We ran PBEsol on beryllium mercury cadmium sulfide (BeHgCdS<sub>3</sub>) (Imm2, No. 44) and found that its formation energy is -0.57 eV/atom.
When Sr3ZnN2O (P4/mmm) is calculated with LDA, the elastic Debye temperature is 397.4 K.
We ran LDA on WTaC2 (P-3m1) and found that its density of states within about 0.4 eV of the Fermi level is 0.393 states/eV per atom.
When Br<sub>5</sub>H<sub>2</sub>In (P1, No. 1) is calculated with r2SCAN+D3(BJ), the formation energy is -0.76 eV/atom.
When SrTiF6 (R-3m) is calculated with GLLB-SC, the theoretical band gap is 7.64 eV.
We ran PBEsol on titanium vanadium carbide (Ti<sub>2</sub>V<sub>3</sub>C<sub>4</sub>) (C2/m, No. 12) (at 4 GPa) and found that its density of states within about 0.2 eV of the Fermi level is 0.410 states/eV per atom.
When Cl<sub>5</sub>Cs<sub>2</sub>ISn<sub>2</sub> (Amm2, No. 38) (+2% biaxial strain in the (001) plane) is calculated with revTPSS, the theoretical smallest direct gap is 1.617 eV.
When BaIrGe (P4/nmm) (+3% biaxial strain in the (001) plane) is calculated with HSE06 (remark: doubtful: it relaxed to a cell whose proportions differ from the given one's by over 8%), the density of states within about 0.2 eV of the Fermi level is 0.635 states/eV per atom, the energy relative to the unstrained cell is 22.32 meV/atom and the mean in-plane stress, positive in tension is 3.879 GPa.
We ran HSE12 on ZrPd2Ga (Fm-3m) and found that its lowest optical phonon at the zone centre (negative if imaginary) is 55.10 cm⁻¹.
When indium gallium phosphide (In<sub>5</sub>GaP<sub>6</sub>) (P31m, No. 157) is calculated with r2SCAN (remark: without LO-TO splitting), the highest zone-center phonon is 350 cm-1.
When Mg<sub>3</sub>Mn<sub>3</sub>Se<sub>4</sub>Te<sub>2</sub> (P3m1, No. 156) is calculated with B1WC (remark: not the ground state), the theoretical band gap is 1.37 eV.
We ran PBEsol on the Cd-Au-Al compound CdAu<sub>2</sub>Al (Cm, No. 8) and found that its density of states within about 0.2 eV of the Fermi level is 0.245 states/eV per atom, its mean Fermi velocity is 10.51 10⁵ m/s, its shear modulus (Hill average) is 21.17 GPa, its Young's modulus (Hill average) is 59.78 GPa, its Drude plasma energy (mean over directions) is 7.002 eV and its resistivity times mean free path, ρλ (mean over directions) is 12.21 10⁻¹⁶ Ω m².
When Cd<sub>2</sub>OSe (Fdd2, No. 43) is calculated with r2SCAN, the formation energy is -0.93 eV/atom.
When bismuth indium selenide (BiIn<sub>3</sub>Se<sub>6</sub>) (Pm, No. 6) is calculated with r2SCAN+D3(BJ)+SOC, the formation energy is -0.59 eV/atom.
When ordered Ga<sub>0.4</sub>Al<sub>0.6</sub>N (I4/mmm, No. 139) (+1.2% shear strain between [110] and [001]) is calculated with r2SCAN, the mean distance to the nearest neighbour is 2.035 Å, the shortest distance from Ga to its first shell of neighbours is 2.058 Å and the longest distance from Ga to its first shell of neighbours is 2.082 Å.
We ran HSE06 on chalcopyrite CdGeP2 (I-42d) (+1% biaxial strain in the (001) plane) and found that its volume is 22.7 Å³/atom. Experiment gives unstrained CdGeP2 (I-42d) a volume of 22.15 Å³/atom (diffraction).
When the Sr-Au compound Sr<sub>2</sub>Au (I4/mmm, No. 139) is calculated with HSE06, the mean Fermi velocity is 5.346 10⁵ m/s, the shear modulus (Hill average) is 10.90 GPa, the Young's modulus (Hill average) is 28.10 GPa, the elastic constant C11 is 46.26 GPa, the elastic constant C12 is 14.32 GPa and the elastic constant C13 is 11.38 GPa.
When SnPb4S2Se3 (Imm2) is calculated with r2SCAN, the mean distance from Sn to its 6 nearest neighbours is 2.991 Å.
When A15 GeV<sub>3</sub> (Pm-3n, No. 223) (-1.5% uniaxial strain along [001]) is calculated with PBEsol, the density is 7.215 g/cm³, the mean distance to the nearest neighbour is 2.387 Å, the longest distance from V to its first shell of neighbours is 2.900 Å and the mean transverse strain is 0.575 %.
When Hf2TiPt9 (P-3m1) (-1.5% biaxial strain in the (0001) plane) is calculated with PBEsol, the lowest optical phonon at the zone centre (negative if imaginary) is 75.16 cm⁻¹.
We ran PBEsol on AlAsGa<sub>3</sub>Sb<sub>3</sub> (Cm, No. 8) and found that its formation energy is -0.16 eV/atom.
When Li<sub>5</sub>PS (P4/mmm, No. 123) is calculated with evGW@r2SCAN, the theoretical smallest direct gap is 3.708 eV.
When the Ta-Ru-Cd compound Ta<sub>3</sub>RuCd<sub>2</sub> (P4/mmm, No. 123) is calculated with PBEsol, the lowest optical phonon at the zone centre (negative if imaginary) is 57.85 cm⁻¹.
When trigonal Zr3SSeTe4 (P3m1, No. 156) (under biaxial strain of -1% in the (0001) plane) is calculated with rVV10, the lowest optical phonon at the zone centre (negative if imaginary) is 19.10 cm⁻¹.